{"formula": "Ca3RuO6", "sg": "R-3", "case": "(10-11) surface, ending in O over Ca", "xc": "r2SCAN", "vacuum work function [eV]": 4.6}
{"formula": "(001)-oriented Hf2GaSb3 surface", "sg": "No. 115", "case": "top layer Sb, then Hf", "xc": "r2SCAN", "vacuum work function [eV]": 4.8}
{"formula": "(20-1)-oriented Ta2PdS6 surface", "sg": "No. 12", "case": "top layer S, then 2 S", "xc": "r2SCAN+rVV10", "vacuum work function [eV]": 5.7}
{"formula": "(001)-oriented CeCu2Ge2 surface", "sg": "No. 139", "case": "top layer half a layer of Ce, then Ge", "xc": "r2SCAN", "vacuum work function [eV]": 2.6}
{"formula": "SmZnSn", "sg": "P63/mmc", "case": "(0001) surface, ending in half a plane of Sm over Sn", "xc": "r2SCAN", "vacuum work function [eV]": 2.1}
{"formula": "(100)-oriented A15 W surface", "case": "top layer W, then 3 W", "xc": "r2SCAN", "vacuum work function [eV]": 4.3, "lab value": "W (bcc, Im-3m): work function 4.63 eV ((100) face, photoelectron spectrum cutoff)"}
{"formula": "TbZn", "sg": "Pm-3m", "case": "(111) surface, ending in half a plane of Zn over Tb", "xc": "r2SCAN", "vacuum work function [eV]": 3.2}
{"formula": "(211)-oriented Eu5Pb3 surface", "sg": "No. 140", "case": "top layer Eu, then Eu and Eu", "xc": "r2SCAN", "vacuum work function [eV]": 2.7}
{"formula": "(101)-oriented Nb4CoSi surface", "sg": "No. 124", "case": "top layer 2 Nb, then CoSi", "xc": "r2SCAN", "vacuum work function [eV]": 4.1}
{"formula": "(010)-oriented δ-Ni3Sb surface", "case": "top layer half a layer of Ni, then NiSb", "xc": "r2SCAN", "vacuum work function [eV]": 4.5}
{"formula": "(110)-oriented antiperovskite La3InN surface", "sg": "No. 221", "case": "top layer half a layer of La, then LaInN", "xc": "r2SCAN+rVV10", "vacuum work function [eV]": 2.4}
{"formula": "(211)-oriented BaPd2P4 surface", "sg": "No. 139", "case": "top layer PdP, then P", "xc": "r2SCAN", "vacuum work function [eV]": 3.9}
{"formula": "SmMnSi2", "sg": "Cmcm", "case": "(150) surface, ending in Mn over 2 Si", "xc": "r2SCAN", "vacuum work function [eV]": 3.8}
{"formula": "Ta3Nb5", "sg": "P4/mmm", "case": "(100) surface, ending in half a plane of Ta2Nb2 over TaNb3", "xc": "r2SCAN", "vacuum work function [eV]": 3.7}
{"formula": "BiPtTe", "sg": "P213", "case": "(210) surface, ending in half a plane of Pt over BiTe", "xc": "r2SCAN+rVV10", "vacuum work function [eV]": 4.5}
{"formula": "Zr2TiPd4As4", "sg": "Pm", "case": "(10-1) surface, ending in As over Pd", "xc": "r2SCAN", "vacuum work function [eV]": 4.7}